PET-OMat-S+D3(BJ) (machine-learned potential) gives ordered GaP0.25As0.75 [No. 160] a ΔH_f of -0.31 eV per atom.

PW91 predicts that PbGaCu6 [No. 25] has a DOS near E_F (about ±0.2 eV) of 0.292 states/eV per atom.

PET-OMAD-S (machine-learned potential) predicts that TaPb2YO6 [No. 38] (+3% [010] uniaxial strain) has a lowest q = 0 optical phonon frequency ν_opt (minus sign if imaginary) of 41.48 1/cm.

DFT-LDA gives B4N3P [No. 44] a volume of 10.2 A^3/atom.

optB88-vdW predicts that ordered Ge0.25Si0.75 [No. 11] has a volume of 21.6 A^3/atom.

DFT-LDA predicts that AgBiO2 [C2/m] has an energy relative to the P4mm phase of -149.9 meV per atom.

PET-OMat-S (machine-learned potential) predicts that MnFePdNi5 [Amm2] (-1.5% biaxial strain in the (001) plane) has a volume of 11.7 A^3/atom.

r2SCAN+D3(BJ) predicts that Pt2Sn2S7Se [No. 8] has a CBM effective mass of 0.52 m_e.

PBE+D3(BJ) predicts that SnPtTe4 [C2/m] has a volume of 27.3 A^3/atom.

DFT (PBE) gives a sheet of MoTaTe4 a work function of 4.80 eV.

DFT (PBEsol) gives Na2Rb2PCl [No. 166] (remark: doubtful: it includes the strain energy of another functional's geometry) a ΔH_f of -0.62 eV per atom.

PET-OMat-S+D3(BJ) (machine-learned potential) gives AlGaPSb [No. 25] (+2% (010) biaxial strain) (remark: without LO-TO splitting) a highest phonon wavenumber at q = 0 (without LO–TO splitting) of 395 1/cm.

DFT (PBEsol) predicts that Zr2CN [No. 166] (+1.5% (0001) biaxial strain) has a volume of 12.5 A^3/atom.

GFN1-xTB (tight binding) gives InGa4AlAs6 [Cm] a compression modulus of 60 GPa.

r2SCAN meta-GGA gives CO2 [P42/mnm] (remark: doubtful) a unit-cell parameter a of 5.084 Å.

DFT (PBE) predicts that Zr2HfO6 [No. 164] has a harmonic mean of the directional hole effective masses of 0.717 m_e.

r2SCAN meta-GGA gives CdVO3 [Cmcm] (started as Cmcm) a total magnetic moment per atom of 0.20 μB/atom. When CdVO3 (Pnma) is measured, the net moment is 0.2 μB/atom (roughly, at 2 K, by SQUID magnetometry, on a polycrystal).

DFT-LDA gives Co6ScGe6 [No. 191] a ΔH_f of -0.46 eV per atom.

DFT (PBEsol) predicts that Bi2YO4Cl [No. 123] (+2.25% (110) biaxial strain) has an ε_⊥ (normal to the (110) plane) of -0.754 %.

PBE+D3(BJ) gives Al4TeSeS2 [No. 156] an elastic tensor component C13 of 9.97 GPa, an elastic tensor component C33 of 37.03 GPa and an elastic tensor component C44 of 8.98 GPa.

r2SCAN meta-GGA predicts that Pt2SnSe6 [No. 164] (+2% [0001] uniaxial strain) has a DOS near E_F (about ±0.2 eV) of 0.122 states/eV per atom.

PBE+D3(BJ) predicts that 2H-InCuO2 [No. 194] (+3.6% (0001) biaxial strain) (remark: without LO-TO splitting) has a highest phonon wavenumber at q = 0 (without LO–TO splitting) of 688 1/cm. When unstrained InCuO2 (3-layer polytype, R-3m) is measured, the highest zone-centre phonon is 678 cm⁻¹ (powder, Raman).

DFT (PBE) predicts that ReWO6 [No. 123] has a unit-cell parameter a of 3.813 Å, a c lattice constant of 7.631 Å, a density of 6.973 g/cc, an average nearest-neighbor distance ⟨d_NN⟩ of 1.899 Å and a maximum distance from Re to its first-shell neighbors of 1.907 Å.

rev-vdW-DF2 gives NbWGeSi3 [Amm2] (+2.4% biaxial strain in the (100) plane) a theoretical band gap E_g of 0.00 eV.

PET-OMat-S+D3(BJ) (machine-learned potential) predicts that ordered Sb2S0.5Te2.5 [No. 6] has a lowest q = 0 optical phonon frequency ν_opt (minus sign if imaginary) of 40.81 1/cm.

PET-MAD-S 1.6 (machine-learned potential) gives TiNb3WC5 [R3m] a volume of 10.9 A^3/atom.

CHGNet 0.3.0 (machine-learned potential) gives NaY2Zn8In [Pmm2] (-0.8% uniaxial strain along [001]) a volume of 19.4 A^3/atom.

r2SCAN+D3(BJ) predicts that Ga2TeSe [P3m1] has a theoretical direct band gap of 0.773 eV. Experiment gives GaTe0.5Se0.5 (alloy, monoclinic, C2/m) a band gap of 1.8 eV (nanostructure, photoluminescence).

DFT (PBE) predicts that spinel In2CdO4 (+1.6% (001) biaxial strain) has a volume of 14.7 A^3/atom. When unstrained In2CdO4 (Fd-3m) is measured, the volume is 13.75 Å³/atom (diffraction).

PET-OMat-S (machine-learned potential) predicts that Ti2Si3C5 [No. 160] has a lowest q = 0 optical phonon frequency ν_opt (minus sign if imaginary) of 88.06 1/cm.

DFT (PBE) predicts that Sn2In2Au [No. 41] (+4.5% (001) biaxial strain) has a DOS near E_F (about ±0.2 eV) of 0.382 states/eV per atom.

GW (G₀W₀@LDA) predicts that macedonite (TiPbO3) (+2.4% (001) biaxial strain) has a theoretical band gap E_g of 3.09 eV.